How well do first-principles methods describe beta-ZrNiH (Cmcm)?

Volume: calculated: r²SCAN 11.45 Å³/atom; PBE 11.6 Å³/atom; r2SCAN+rVV10 11.32 Å³/atom | lab: 11.76 Å³/atom (diffraction)